Computed values

1. BiSbTe3, two-dimensional structure, +3% biaxial strain in its plane: GGA-PBEsol calculated min. direct gap 0.911 eV
2. 1T-HfSe2 (P-3m1), +1.5% biaxial strain in the (0001) plane: HSE06 calculated min. direct gap 2.020 eV [observed: unstrained HfSe2 (1T, P-3m1): smallest direct gap = 2.02 eV (reflectivity)]